First-principles data

- tetragonal GeSi [I-4m2, #119]: GGA-PBE mass per unit volume 4.843 g/cm^3, nearest-neighbor distance averaged over all atoms 2.582 angstrom, a-axis length 4.972 angstrom, unit-cell edge length c 2.794 angstrom, ⟨d⟩ from the Ge site to its 6 NNs 2.653 angstrom
- rhombohedral Ni₂PtRu₂Si₁₀ [R3m, #160]: SCAN average DOS within approximately ±0.4 eV of the Fermi level 0.291 states/eV per atom
- epsilon-indium(II) selenide: PBE+D3(BJ) Voigt–Reuss–Hill shear modulus 14.93 GPa, VRH-averaged elastic modulus E 37.83 GPa, total-energy difference E − E_R3m 0.32 meV atom⁻¹, ν_H 0.267
- alpha-nickel sulphide, (11-20) biaxial strain, ε = +2.4%: PBE+D2 average volume per atom 13 Å³ per atom; vs observed: unstrained NiS (P63/mmc): volume 13.71 Å³/atom (300 K, diffraction)
- cubic dilithium oxide [Fm-3m, #225], +3.6% (110) biaxial strain, out-of-plane dimension fixed: PBE+D3 lowest optical-branch frequency at the BZ center (negative for an imaginary mode) 370.6 cm^-1
- rhombohedral Al₃GaO₆ [R3, #146]: GGA-PBE average volume per atom 9 Å³ per atom
- Hf2PtS4Se2 [P-3m1]: LDA calculated band gap 0.2 eV
- trigonal Mo₇N₈Ta [P3m1, #156]: MACE-MPA-0 (machine-learned potential) average volume per atom 10 Å³ per atom